Simulation summary

r²SCAN+D3(BJ) gives BiSb3STe5 (Pm, monoclinic) (+2.4% axial strain in the [001] direction) a lowest optical phonon at the zone centre (negative if imaginary) of 32.59 cm⁻¹.
r2SCAN gives V4Cu2CN (P-3m1, trigonal) a resistivity from phonons at 300 K (in the basal plane) of 67.25 μΩ cm, a resistivity from phonons at 300 K (along c) of 42.95 μΩ cm, an electron-phonon coupling constant λ of 0.785 and an electrons' mean free path at 300 K of 2.101 nm.
MACE-MPA-0 (machine-learned potential) gives trigonal barium silicide (biaxially strained by -0.75% in the (11-20) plane) a volume of 25.5 Å³/atom. Measurements on unstrained BaSi2 (P-3m1) find a volume of 25.20 Å³/atom (diffraction).
PET-OMAD-S (machine-learned potential) predicts that rhombohedral barium metatitanate (at 15 GPa) has a bulk modulus of 236 GPa. In the lab, BaTiO3 (rhombohedral perovskite, R3m) shows a bulk modulus of 124 GPa (175 K, high-pressure neutron powder diffraction).